Computed values

Be3Ni (I4/mmm, no. 139), neutral interstitial hydrogen atom (H(i)), 36-atom cell, Be-rich by PET-OMat-S (machine-learned potential) → formation energy 0.6 eV
Ta2WMoP4 (Amm2, no. 38), neutral phosphorus vacancy (V(P)) (next to 1 Mo, 4 Ta and 1 W), 24-atom cell by GGA-PBE → density of states within about 0.4 eV of the Fermi level 0.453 states/eV per atom
zinc-blende InP(110) slab (F-43m, no. 216), 8.4 Å film by PBE0@PBE → ionization potential 6.0 eV [observed: ionisation energy 5.85 eV ((110) face, photoemission)]
CoCu (P-6m2) by GGA-PBE → net magnetic moment 0.8 μB per atom
NiO (R-3m, no. 166), substitutional antimony on the nickel site (Sb(Ni)), 1 in 14 by PW91 (remark: doubtful: it includes the strain energy of another functional's geometry) → substitution energy 2.0 eV
orthorhombic tridymite (SiO2) (C2221, no. 20), (110) surface, 4.4 Å film by GGA-PBE → ionization potential 8.3 eV [observed: SiO2 (amorphous): ionisation energy 9.4 eV]
Hf2ZrSe3Te3 (Cm, no. 8) by MACE-MPA-0 (machine-learned potential) (remark: doubtful: it includes the strain energy of another functional's geometry) → formation energy -1.1 eV per atom
NbW2MoSe8 (Pmm2) by PBE+D3(BJ) → density of states within about 0.4 eV of the Fermi level 0.266 states/eV per atom
TiNbO4(100) slab (I-4m2, no. 119), 3.9 Å film by GGA-PBE → density of states within about 0.2 eV of the Fermi level 0.441 states/eV per atom
SnPt2S2Te2Se2, 2D sheet by HSE → computed band gap 1.9 eV
CuO(101) slab (P42/mmc, no. 131), 12.6 Å film by GGA-PBE → density of states within about 0.2 eV of the Fermi level 0.604 states/eV per atom
Pd2Si (P-62m), Al substituting for Si (site 2 of 2), 16.7% Al by PBE+D2 → density of states within about 0.4 eV of the Fermi level 0.295 states/eV per atom